Simulation summary

[PBE] alpha-iron(II) sulphate in Cmcm, no. 63, -2.4% uniaxial strain along [100]: volume per atom = 12 Å3/atom [experiment: unstrained FeSO4 (Pnma): volume 11.81 Å³/atom (293 K, diffraction)]
[EAM (force field)] CoAg in P-6m2, no. 187: volume per atom = 14 Å3/atom
[LDA] GeSi2 in Imm2: volume per atom = 20 Å3/atom
[PBEsol] CSi2 in Imma, no. 74, at 3 GPa: volume per atom = 12 Å3/atom
[r²SCAN] elemental chromium (Cr) in Im-3m, no. 229: volume per atom = 11 Å3/atom [experiment: volume 11.99 Å³/atom (diffraction)]
[PET-OMat-S (machine-learned potential)] MoGeSi in I4mm, no. 107, +0.8% biaxial strain in the (001) plane: volume per atom = 15 Å3/atom
[PBE+D3(BJ)] ordered WS0.5Se1.5 in P-6m2, no. 187: volume per atom = 19 Å3/atom
[PET-OMAD-S (machine-learned potential)] NaCl-type scandium monophosphide: volume per atom = 18 Å3/atom [experiment: volume 18.74 Å³/atom (diffraction)]
[SevenNet-l3i5 (machine-learned potential)] Li2Cu2NCl in Immm, +1.5% biaxial strain in the (010) plane: volume per atom = 16 Å3/atom
[PBE] InGa3N3Sb in Pmm2, no. 25, +0.8% uniaxial strain along [100]: volume per atom = 16 Å3/atom
[r2SCAN+D3(BJ)] InAlO3 in R-3c, no. 167: volume per atom = 10 Å3/atom
[PBEsol] BiScAlN3 in P3m1, no. 156: volume per atom = 12 Å3/atom
[RPBE] ε-iron monosilicide: volume per atom = 11 Å3/atom
[PET-OMat-S (machine-learned potential)] Hf2MoTiO8 in P-4m2, no. 115: volume per atom = 11 Å3/atom
[PBE] CaV2As2 in P-3m1, no. 164, +0.75% biaxial strain in the (0001) plane: volume per atom = 20 Å3/atom
[LDA] SnZn3Te4 in P4/mmm, at 1 GPa: volume per atom = 24 Å3/atom
[PBE+D3(BJ)] CdI2-type hafnium(IV) sulfide, +1.5% biaxial strain in the (0001) plane: volume per atom = 22 Å3/atom
[SevenNet-l3i5 (machine-learned potential)] Zr2GeSiO8 in P3: volume per atom = 25 Å3/atom
[LDA] HfZr3Se8 in P-43m: volume per atom = 23 Å3/atom
[r²SCAN] ordered Ta0.25Nb0.75Se2 in P2/m, no. 10: volume per atom = 22 Å3/atom
[LDA] stannic sulfide (SnS2) in I-42d, no. 122: volume per atom = 25 Å3/atom
[PET-OMAD-S (machine-learned potential)] sodium orthogermanate (Na4GeO4) in P-1, no. 2: volume per atom = 14 Å3/atom
[rSCAN] β-trigermanium tetranitride in P63/m, no. 176: volume per atom = 12 Å3/atom
[PBEsol] iron digermanide (FeGe2) in Fmmm, no. 69, -1% biaxial strain in the (110) plane: volume per atom = 14 Å3/atom
[PBEsol] ZrTa2C3 in P-3m1, no. 164, +1.6% uniaxial strain along [0001]: volume per atom = 12 Å3/atom
[CHGNet 0.3.0 (machine-learned potential)] Ta in Im-3m, -2% biaxial strain in the (001) plane: volume per atom = 18 Å3/atom [experiment: unstrained Ta (Im-3m): volume 18.06 Å³/atom (diffraction)]
[PBEsol] Cs3GaCl6 in Fm-3m, no. 225: volume per atom = 34 Å3/atom
[PBE] Sc2InAlO6 in R3, -2% biaxial strain in the (0001) plane: volume per atom = 11 Å3/atom
[PBEsol] Al3Cu in Pm-3m, no. 221: volume per atom = 15 Å3/atom
[rev-vdW-DF2] h-BN in P63/mmc, -1.5% biaxial strain in the (0001) plane: volume per atom = 9 Å3/atom [experiment: unstrained BN (P63/mmc): volume 9.04 Å³/atom (diffraction)]
[PET-OMAD-S (machine-learned potential)] Ni5Zn2Al3 in P4/mmm, +2% biaxial strain in the (100) plane: volume per atom = 12 Å3/atom
[PET-OMat-S (machine-learned potential)] CsCl-type HfCo (remark: not the ground state): volume per atom = 16 Å3/atom [experiment: volume 15.84 Å³/atom (diffraction)]